First-principles data

Q: What does r2SCAN+rVV10 give for β-Zn<sub>2</sub>SeO<sub>3</sub>Cl<sub>2</sub>?
A: The average volume per atom is 18.1 Å³ per atom.
Experiment gives it a volume of 18.55 Å³/atom (123 K, diffraction).

Q: What does DFT-PBEsol give for NaIn2 [Cmcm]?
A: The electron-phonon resistivity at room temperature along the direction of highest conductivity is 17.59 μΩ-cm, the resistivity anisotropy ρ<sub>max</sub>/ρ<sub>min</sub> is 4.71, the phonon-limited electrical resistivity at 77 K from the Ziman formula is 7.35 μΩ-cm, the temperature coefficient of the phonon-limited resistivity at room temperature is 0.338 % per K, the Drude relaxation time at room temperature is 7.6 fs and the DFT-PBEsol intraband plasma frequency is 4.52 eV.

Task: estimate the DFT-r2SCAN result for orthorhombic Ga<sub>2</sub>Na<sub>5</sub>K<sub>5</sub>O<sub>8</sub> [Pmc2<sub>1</sub>].
Answer: net magnetization 0.00 μ_B/atom

Q: What does DFT-HSE06 give for CsSb(SO4)2 [P1]?
A: The theoretical band gap is 5.40 eV.

Task: estimate the r2SCAN+rVV10 result for orthorhombic ZrTh<sub>2</sub>N<sub>3</sub>Br<sub>3</sub> [Pmmn].
Answer: E<sub>form</sub> -2.11 eV/atom

Task: estimate the r2SCAN+rVV10 result for orthorhombic LaCaN<sub>2</sub>H [Pmn2<sub>1</sub>].
Answer: net magnetization 0.00 μ_B/atom

Q: What does DFT-HSE06 give for InOOH-type scandium oxyhydroxide?
A: The theoretical band gap is 6.30 eV.

Task: estimate the DFT-r2SCAN result for orthorhombic MoLiNaO<sub>4</sub> [I2<sub>1</sub>2<sub>1</sub>2<sub>1</sub>] (without spin polarization).
Answer: crystal density 3.47 g/cm³ and cohesive energy 5.07 eV/atom

Task: estimate the DFT-r2SCAN result for cubic Sr<sub>4</sub>LiB<sub>3</sub>N<sub>6</sub> [Im-3m].
Answer: E<sub>form</sub> -1.28 eV/atom

Task: estimate the r2SCAN+rVV10 result for InHfS2 [R-3m].
Answer: average volume per atom 23.2 Å³ per atom

Task: estimate the r2SCAN+rVV10 result for WO(P2O7) [C2/m].
Answer: E<sub>form</sub> -2.29 eV/atom

Q: What does DFT-r2SCAN give for tetragonal NiCo<sub>3</sub>Zr<sub>5</sub> [I4mm] (remark: the magnetic order is undecided)?
A: The maximum local magnetic moment is 1.53 Bohr magnetons, the μ_0M_s is 0.20 T, the magnitude of the spin polarization at the Fermi level is 33 % and the energy by which FM order is favored over the best competing order is 0.0 meV per magnetic atom.

Q: What does DFT-PBEsol give for monoclinic KAsH<sub>2</sub> [C2]?
A: The theoretical E<sub>g</sub>^dir is 2.10 eV.

Task: estimate the r2SCAN+rVV10 result for orthorhombic CuNaS [Pnma].
Answer: average volume per atom 15.6 Å³ per atom

Task: estimate the DFT-HSE06 result for monoclinic Al<sub>4</sub>InK<sub>3</sub>Te<sub>8</sub> [Cc].
Answer: theoretical E<sub>g</sub>^dir 2.58 eV and theoretical band gap with SOC 2.33 eV

Q: What does DFT-r2SCAN give for tetragonal Hg<sub>6</sub>Th [P4/mmm]?
A: The shear modulus G is 18 GPa and the Young's modulus is 49 GPa.